DFT results

formula; space group; case; functional; remark; result; experiment
CdAlSbSe; R3m; -; vdW-DF-cx; -; lowest optical phonon frequency at Γ (imaginary shown as negative) 39.55 cm^-1; -
Hf4MoC2N3; I4mm; -; PBEsol+DMFT; -; "largest persistent d-electron local moment in the paramagnet 0.142 μB; max. d-shell μ_inst 1.737 μB; mass enhancement m*/m 1.063"; -
TlInF6; R-3; -; SevenNet-0 (machine-learned potential); -; "VRH shear modulus G 15.49 GPa; Young's modulus (Voigt–Reuss–Hill average) 36.54 GPa; single-crystal elastic constant C11 33.57 GPa; single-crystal elastic constant C12 0.20 GPa; single-crystal elastic constant C13 18.83 GPa; single-crystal elastic constant C33 48.39 GPa"; -
TiRhCo2; P4/mmm; -; mBEEF; doubtful: a missing or small moment may come from starting with too little spin, or none; atomic volume 12.0 Å³ per atom; -
Pb5Ge6C; Pm; -; MS-B86bl; -; density of states within about 0.4 eV of the Fermi energy 0.408 states/eV per atom; -
TiAu4; I4/m; -1% biaxial strain parallel to (001); r²SCAN; -; "strain energy 1.196 meV/atom; average in-plane stress (tensile positive) -1.025 GPa"; -
ordered Mg0.25Cd0.75Te; I-42m; +1.5% biaxial strain parallel to (110); PBEsol; -; "hole conductivity effective mass (directional harmonic mean) 0.211 mₑ; strain energy 2.770 meV/atom; average in-plane stress (tensile positive) 0.942 GPa"; -
In2GaSb3; C2/m; Immm order; r²SCAN; -; calculated energy gap 0.00 eV; -
MnFe5Al4; P4/mmm; -; r²SCAN; -; "density of states within about 0.2 eV of the Fermi energy 0.911 states/eV per atom; degree of spin polarisation around EF -53.39 %; largest local magnetic moment (spin contribution) 2.871 μB"; -
MoS3; Pnma; +1.2% biaxial strain parallel to (001); rev-vdW-DF2; -; "hole conductivity effective mass (directional harmonic mean) 1.015 mₑ; strain energy 1.064 meV/atom; average in-plane stress (tensile positive) 0.714 GPa"; -
Ba2PbTiO6; Fm-3m; +2% biaxial strain in the (001) plane; vdW-DF-C09; -; calculated Eg^dir 1.038 eV; -
Fr2CuCl5; P4/mmm; -; HSE06; doubtful: the k-mesh, or the interpolation on it, may be too coarse; net magnetization 0.19 Bohr magnetons per atom; -
wurtzite GaAs; P63mc; shear strain of +1.8% between the [0001] and [1-100] directions; r2SCAN+D4; -; "hole conductivity effective mass (directional harmonic mean) 0.147 mₑ; median ħω of optical transitions 4.214 eV; strain energy 0.855 meV/atom; stress in shear 0.675 GPa"; unstrained GaAs (F-43m): hole mass 0.48 m_e (density-of-states)
C10H10Br4N2Zn; P21/c; -; r2SCAN+D3(BJ)-ATM; -; E_f -0.31 eV atom⁻¹; -
LiSeAsS; Cm; +1% equibiaxial strain in (100), other strain components zero; SCAN; -; calculated energy gap 0.72 eV; -
Cu4SnSiS6; Cm; -; PBEsol; -; E_f -0.43 eV atom⁻¹; -
TiSiGe; P2/c; -1.5% biaxial strain parallel to (010); PET-OMAD-S (machine-learned potential); -; "strain energy 5.648 meV/atom; average in-plane stress (tensile positive) -4.261 GPa"; -
VWZn; P3m1; +1% biaxial strain parallel to (11-20); PBEsol; -; "density of states within about 0.2 eV of the Fermi energy 0.783 states/eV per atom; mean Fermi speed 2.986 10⁵ m/s; strain energy 3.375 meV/atom; average in-plane stress (tensile positive) 3.674 GPa"; -
NaUO3; Pm-3m; -; HSE06; -; atomic volume 15.4 Å³ per atom; NaUO3 (Pnma): volume 14.11 Å³/atom (diffraction)
Au9InSn2; P-6m2; -1.5% biaxial strain parallel to (0001); r²SCAN; -; atomic volume 20.6 Å³ per atom; -
Ti3Co5; Cmmm; +0.5% strain applied along the [001] axis; MEAM (force field); -; "strain energy 0.068 meV/atom; uniaxial stress σ (positive in tension) 0.371 GPa"; -
ScZrP2; R-3m; +2.4% strain applied along the [0001] axis; PBEsol; -; atomic volume 18.1 Å³ per atom; -
AgAuS; P1; P1-type order, 62% pairs of dissimilar atoms; optB88-vdW; -; CBM effective mass 0.29 mₑ; -
Co3Ni; P-6m2; at 8 GPa; SevenNet-0 (machine-learned potential); -; atomic volume 10.3 Å³ per atom; -
ordered Sn0.5Si1.5O3; R3; R3-type order, 50% pairs of dissimilar atoms; r2SCAN+rVV10; -; energy difference ΔE with respect to the R3 arrangement having 46% dissimilar-atom pairs -227.5 meV/atom; -
alpha-WC; -; +1.2% strain applied along the [1-100] axis; PBEsol; -; atomic volume 10.4 Å³ per atom; unstrained WC (P-6m2): volume 10.38 Å³/atom (diffraction)
Sr2AlNbO6; Fm-3m; -; r²SCAN; -; E_f -3.35 eV atom⁻¹; -
Ca2VO4; I4/mmm; -; HSE06; -; bulk modulus B0 151 GPa; -
SnGe12Si; R3m; -; PET-OMAD-S (machine-learned potential); -; "VRH shear modulus G 35.85 GPa; Young's modulus (Voigt–Reuss–Hill average) 90.03 GPa; single-crystal elastic constant C11 114.6 GPa; single-crystal elastic constant C12 36.82 GPa; single-crystal elastic constant C13 31.06 GPa; single-crystal elastic constant C33 125.4 GPa"; -
Ga2Al2PSb3; C2; -; r²SCAN; -; calculated energy gap 1.12 eV; -
TaPd4Au3; I4/mmm; -; r²SCAN; -; atomic volume 16.2 Å³ per atom; -
NbS; P-6m2; -; MACE-MPA-0 (machine-learned potential); -; atomic volume 15.5 Å³ per atom; volume 15.55 Å³/atom (diffraction)